Q: What does DFT-LDA give for InBP2 [R3m] (remark: without LO-TO splitting)?
A: The highest phonon wavenumber at q = 0 (without LO–TO splitting) is 731 cm⁻¹.

Q: What does GFN1-xTB (tight binding) give for WC-type VN [P-6m2] (+3% uniaxial strain along [1-100], other dimensions held) (remark: without LO-TO splitting)?
A: The highest phonon wavenumber at q = 0 (without LO–TO splitting) is 392 cm⁻¹.

Q: What does DFT (PBEsol) give for YSi2TaO8 [I-4m2] (+4.5% shear strain between [001] and [110]) (remark: without LO-TO splitting)?
A: The highest phonon wavenumber at q = 0 (without LO–TO splitting) is 1050 cm⁻¹.

Task: estimate the r2SCAN meta-GGA result for a sheet of MoS2 (+2.4% biaxial strain in its plane) (remark: without LO-TO splitting).
Answer: highest phonon wavenumber at q = 0 (without LO–TO splitting) 455 cm⁻¹

Task: estimate the DFT (PBEsol) result for Pb2HfTiO6 [P4/mmm, tetragonal] (remark: without LO-TO splitting).
Answer: highest phonon wavenumber at q = 0 (without LO–TO splitting) 748 cm⁻¹

Q: What does rigid-ion Morse (force field) give for SrTiO3 (strontium titanium trioxide) [P4mm, tetragonal] (+1.6% biaxial strain in the (001) plane) (remark: without LO-TO splitting)?
A: The highest phonon wavenumber at q = 0 (without LO–TO splitting) is 696 cm⁻¹.
Experimentally, unstrained SrTiO3 (cubic perovskite, Pm-3m) has a highest zone-centre phonon of 544 cm⁻¹ (single crystal, 300 K, infrared ellipsometry).

Q: What does DFT (PBE) give for HfMo2 [Fd-3m] (remark: without LO-TO splitting)?
A: The highest phonon wavenumber at q = 0 (without LO–TO splitting) is 329 cm⁻¹.

Task: estimate the AM05 result for AlAg [Pm-3m] (remark: without LO-TO splitting).
Answer: highest phonon wavenumber at q = 0 (without LO–TO splitting) 196 cm⁻¹

Task: estimate the PET-OMAD-S (machine-learned potential) result for Ba2AuSbTe4 [Pmmm] (remark: without LO-TO splitting).
Answer: highest phonon wavenumber at q = 0 (without LO–TO splitting) 167 cm⁻¹

Task: estimate the PET-MAD-S 1.6 (machine-learned potential) result for Ag2CuSn [Pm, monoclinic] (remark: without LO-TO splitting).
Answer: highest phonon wavenumber at q = 0 (without LO–TO splitting) 172 cm⁻¹

Task: estimate the DFT-LDA result for LaTaO4 (lanthanum orthotantalate) [P-4m2, tetragonal] (remark: without LO-TO splitting).
Answer: highest phonon wavenumber at q = 0 (without LO–TO splitting) 667 cm⁻¹
Experiment gives LaTaO4 (P21/c) a highest zone-centre phonon of 832 cm⁻¹ (polycrystal, 97.5% dense, infrared reflectivity fit).

Task: estimate the r2SCAN meta-GGA result for AgBiO2 [R-3m, rhombohedral] (remark: without LO-TO splitting).
Answer: highest phonon wavenumber at q = 0 (without LO–TO splitting) 550 cm⁻¹

Task: estimate the MACE-MPA-0 (machine-learned potential) result for W2MoSi6 [C222, orthorhombic] (remark: without LO-TO splitting).
Answer: highest phonon wavenumber at q = 0 (without LO–TO splitting) 430 cm⁻¹

Q: What does PET-OMat-S (machine-learned potential) give for MnFeNi2P2 [Pmn21, orthorhombic] (remark: without LO-TO splitting)?
A: The highest phonon wavenumber at q = 0 (without LO–TO splitting) is 420 cm⁻¹.

Q: What does PET-OMat-S (machine-learned potential) give for Ti7NiSi8 [Pm] (remark: without LO-TO splitting)?
A: The highest phonon wavenumber at q = 0 (without LO–TO splitting) is 448 cm⁻¹.

Task: estimate the PET-MAD-S 1.6 (machine-learned potential) result for Ag3Cu3Sn2 [Pmm2] (remark: without LO-TO splitting).
Answer: highest phonon wavenumber at q = 0 (without LO–TO splitting) 184 cm⁻¹

Q: What does DFT-LDA give for CuAu-I GaAlAs2 (remark: without LO-TO splitting)?
A: The highest phonon wavenumber at q = 0 (without LO–TO splitting) is 373 cm⁻¹.

Task: estimate the DFT (PBE) result for Li2TiF6 (lithium hexafluorotitanate) [P42/mnm, tetragonal] (-4.5% biaxial strain in the (001) plane) (remark: without LO-TO splitting).
Answer: highest phonon wavenumber at q = 0 (without LO–TO splitting) 700 cm⁻¹

Q: What does r2SCAN meta-GGA give for Zr2SiGe [Pmmm] (remark: without LO-TO splitting)?
A: The highest phonon wavenumber at q = 0 (without LO–TO splitting) is 323 cm⁻¹.

Task: estimate the rVV10 result for BN (boron nitride) [P63/mmc, hexagonal] (+1% biaxial strain in the (0001) plane, other dimensions held) (remark: without LO-TO splitting).
Answer: highest phonon wavenumber at q = 0 (without LO–TO splitting) 1275 cm⁻¹
In the lab, unstrained BN (hexagonal, P63/mmc) shows a highest zone-centre phonon of 1370 cm⁻¹ (Lorentz oscillator parameters from literature infrared data).

Task: estimate the GFN1-xTB (tight binding) result for ε-cobalt monosilicide (+2.4% biaxial strain in the (111) plane, other dimensions held) (remark: without LO-TO splitting).
Answer: highest phonon wavenumber at q = 0 (without LO–TO splitting) 371 cm⁻¹
As measured, unstrained CoSi (B20 cubic, P213) has a highest zone-centre phonon of 423.4 cm⁻¹ (single crystal, 40 K, inelastic neutron scattering).

Task: estimate the MACE-MPA-0 (machine-learned potential) result for IrPt [R-3m, rhombohedral] (+1.5% biaxial strain in the (10-10) plane) (remark: without LO-TO splitting).
Answer: highest phonon wavenumber at q = 0 (without LO–TO splitting) 163 cm⁻¹

Q: What does DFT-LDA give for rock-salt columbium carbide (remark: without LO-TO splitting)?
A: The highest phonon wavenumber at q = 0 (without LO–TO splitting) is 555 cm⁻¹.
Experiment gives it a zone-centre TO phonon of 17 THz (zone-centre optical mode, TO and LO not distinguished).

Q: What does DFT (PBEsol) give for SnSi7 [R3, rhombohedral] (at 4.5 GPa) (remark: without LO-TO splitting)?
A: The highest phonon wavenumber at q = 0 (without LO–TO splitting) is 501 cm⁻¹.